Calculated properties

## SrMn2As2 (P-3m1)
revPBE+D3 results
spin magnetic moment μS on the manganese atom: 3.47 Bohr magnetons
experimental value: ordered moment 3.6 μB (trigonal CaAl2Si2-type, for Mn, neutron diffraction)

## Cs3Cu2I5 (Pnma)
revPBE results
remark: it relaxed far from the starting structure
volume per atom: 51.9 Å^3/atom
experimental value: volume 42.57 Å³/atom (diffraction)

## skutterudite IrSb3
rev-vdW-DF2 results
longitudinal acoustic velocity (vL): 4.47 km s⁻¹
transverse acoustic velocity: 2.58 km s⁻¹
T_Debye: 289 K
experimental value: longitudinal speed of sound 4675 m/s (skutterudite, 298 K, ultrasonic), transverse speed of sound 2717 m/s (skutterudite, 298 K, ultrasonic), Debye temperature 303 K (skutterudite)

## forsterite (Mg2SiO4) (Pnma)
HSE06+D3 results
bulk elastic modulus: 140 GPa
experimental value: bulk modulus 129.5 GPa (295 K, Voigt-Reuss-Hill average of measured elastic constants)

## Ba8Sn4S15 (Pca21)
HSE06 results
enthalpy of formation: -1.63 eV atom⁻¹

## Ag7PbP3S12 (P21/c)
r2SCAN results
enthalpy of formation: -0.31 eV atom⁻¹

## beta-CdTeO3 (Pnma)
r2SCAN+rVV10 results
cohesive energy per atom: 3.77 eV atom⁻¹

## K2EuSiSe5 (P21/c)
HSE06+D3 results
volume per atom: 26.9 Å^3/atom
experimental value: volume 28.44 Å³/atom (171 K, diffraction)

## scacchite (MnCl2) (R-3m), structure optimized with r2SCAN+rVV10+U
RPA results
remark: from α-Mn and Cl₂ molecules
enthalpy of formation: -1.66 eV atom⁻¹
experimental value: formation enthalpy -112 kcal/mol (298 K)

## B2 RuAl
vdW-DF3-opt2 results
magnetic moment: 0.00 μB/atom

## Ba2YInTe5 (Cmc21)
r2SCAN results
computed smallest direct band-gap energy Eg,dir: 1.12 eV
experimental value: band gap 1.36 eV (powder, diffuse reflectance)

## GdVO4 (I41/amd)
PBE0 results
computed smallest direct band-gap energy Eg,dir: 5.39 eV